Calculated properties

| Formula | Space group | Case | Functional | Remark | Result | observed |
|---|---|---|---|---|---|---|
| Sc2H2IBr3 | P3m1 | - | PET-MAD-S 1.6+D3(BJ) (machine-learned potential) | - | incompressibility 35 GPa | - |
| ordered Cd0.2Hg0.4Zn0.4S | No. 160 | - | r2SCAN meta-GGA | - | direction-averaged hole mass m_h (harmonic mean) 0.281 m_e | - |
| CaAl2Te4 | No. 125 | - | r2SCAN meta-GGA | - | lattice parameter along the a axis 8.160 Å; lattice parameter c 6.733 Å; calculated density 4.478 g/cm3; average nearest-neighbor distance 2.741 Å; shortest bond length from Al to its first coordination sphere 2.621 Å; longest center-to-vertex distance in the Al coordination polyhedron 2.649 Å | - |
| ordered HfS1.5Se0.5 | No. 12 | - | r2SCAN+D3(BJ) | - | frequency of the lowest Γ-point optical mode (negative values denote imaginary frequencies) 43.38 cm⁻¹ | - |
| Ag4HF3 | No. 221 | - | AM05 | doubtful | static refractive index n(0) averaged over directions 2.893 | - |
| MgSc2GeO6 | P-3m1 | -0.8% biaxial strain in the (0001) plane | SevenNet-l3i5 (machine-learned potential) | - | cell volume per atom 12.7 A^3/atom | - |
| ReNi5 | No. 65 | - | MACE-MPA-0 (machine-learned potential) | without LO-TO splitting | highest optical phonon frequency at Γ 254 cm⁻¹ | - |
| Cu3Ti-type Cu3Sn | - | (001)-plane biaxial strain: +0.8% | r2SCAN-L | - | near-Fermi-level density of states (DOS, window half-width ≈ 0.2 eV) 0.265 states/eV per atom | - |
| PdNi2Ga | No. 123 | - | MACE-MPA-0 (machine-learned potential) | without LO-TO splitting | highest optical phonon frequency at Γ 232 cm⁻¹ | - |
| Y2IrSi | No. 38 | +2% axial strain in the [001] direction | PET-OMat-S (machine-learned potential) | without LO-TO splitting | highest optical phonon frequency at Γ 312 cm⁻¹ | - |
| CaCuMnGe2 | No. 119 | - | mBEEF | - | near-Fermi-level density of states (DOS, window half-width ≈ 0.2 eV) 0.288 states/eV per atom; DOS spin polarization near E_F 19.48 %; highest spin moment of any atom 3.820 Bohr magnetons | - |
| CoPdCu2N | No. 123 | (001)-plane biaxial strain: -3% | AM05 | - | magnetic moment per atom 0.30 μ_B/atom | - |
| PdAu2In | No. 123 | - | r2SCAN-L | - | calculated band-gap energy 0.00 eV | - |
| Gd3GaO6 | No. 8 | - | GGA-PBEsol | - | Hill-averaged shear modulus G_H 26.12 GPa; isotropic Young's modulus in the Voigt–Reuss–Hill (VRH) scheme 67.24 GPa; highest Gamma-point phonon wavenumber of the calculated cell 685.8 cm⁻¹; highest spin moment of any atom 6.834 Bohr magnetons; ν_VRH 0.287; polycrystalline longitudinal sound velocity 3.500 km s⁻¹ | - |
| BaYCuSe3 | No. 63 | - | HSE06 hybrid DFT | - | lattice parameter along the a axis 4.176 Å; unit-cell edge length b 14.03 Å; lattice parameter c 10.64 Å; calculated density 5.612 g/cm3; average nearest-neighbor distance 2.669 Å | - |
| 2H-SiC | - | (11-20)-plane biaxial strain: +1.6% | GGA-PBEsol | - | cell volume per atom 10.6 A^3/atom | unstrained SiC (P63mc): volume 10.34 Å³/atom (diffraction) |
| CdSb2 | No. 98 | - | GGA-PBEsol | without LO-TO splitting | highest optical phonon frequency at Γ 171 cm⁻¹ | - |
| CrW2Ni9 | P-3m1 | - | GGA-PBEsol | - | cell volume per atom 11.4 A^3/atom | - |
| Ta2TiSi2C5 | No. 156 | (11-20) biaxial strain, ε_∥ = -4.5%, ε_⊥ = 0 | r2SCAN meta-GGA | - | average nearest-neighbor distance 1.911 Å; shortest bond length from Ti to its first coordination sphere 1.924 Å; longest center-to-vertex distance in the Ti coordination polyhedron 2.014 Å | - |
| CdPbS2 | No. 160 | lattice fixed to that of CdHgS2 | r2SCAN meta-GGA | - | frequency of the lowest Γ-point optical mode (negative values denote imaginary frequencies) -51.44 cm⁻¹ | - |
| ordered AuSn0.75Ge0.25As | No. 1 | - | r2SCAN meta-GGA | - | mean Ge–neighbor distance (4 nearest neighbors) 2.548 Å | - |
| KInRuH6 | No. 149 | - | DD-RSH-CAM | - | calculated band-gap energy 4.10 eV | - |
| LiAg5In2Al4Se12 | I-4 | - | r2SCAN meta-GGA | - | cell volume per atom 25.5 A^3/atom | - |
| SnPtSSe3 | No. 156 | - | DFT-LDA | doubtful: it relaxed to a cell whose proportions differ from the given one's by over 8%; without LO-TO splitting | highest optical phonon frequency at Γ 301 cm⁻¹ | - |
| chalcopyrite ZnGeAs2 | No. 122 | -1% axial strain in the [100] direction | PBEsol+D3(BJ) | - | strain energy per atom 0.508 meV per atom; uniaxial normal stress (compression negative) -0.722 GPa | - |
| Zn6Se5O | No. 157 | - | HSE06 hybrid DFT | - | average electron effective mass 0.15 m_e | - |
| CdPbSeTe | No. 156 | at 4.5 gigapascals | r2SCAN+D3(BJ) | - | calculated lowest direct bandgap 0.344 eV | - |
| In2Al3N4As | No. 160 | - | r2SCAN meta-GGA | - | cell volume per atom 14.4 A^3/atom | - |
| Sc3HfZr2Ni6 | No. 12 | (001)-plane biaxial strain: +1% | r2SCAN+rVV10 | - | cell volume per atom 15.9 A^3/atom | - |
| ordered TlGaSTe0.5Se0.5 | No. 6 | - | GGA-PBEsol | - | mean bond length between the Tl site and its 4 nearest neighbours 2.778 Å | - |
| Mo3SiGe5 | C2 | - | GGA-PBEsol | - | heat of formation -0.25 eV/atom | - |
| ordered In0.75Ga0.25P0.75Sb0.25 | No. 8 | - | HSEsol | - | calculated band-gap energy 0.18 eV | - |